According to SOGGA, Al5P3NSb (No. 160) has a volume of 19.6 Å³/atom.
According to PET-OMAD-S (machine-learned potential), Hg2MgTe3 (Imm2) has a volume of 34.2 Å³/atom.
At the BEEF-vdW level, AlAg (Pmmn) shows a volume of 17.1 Å³/atom. In the lab, AlAg (R-3m) shows a volume of 17.18 Å³/atom (diffraction).
According to HSEsol, Ca3GaO (No. 221) has a volume of 21.4 Å³/atom.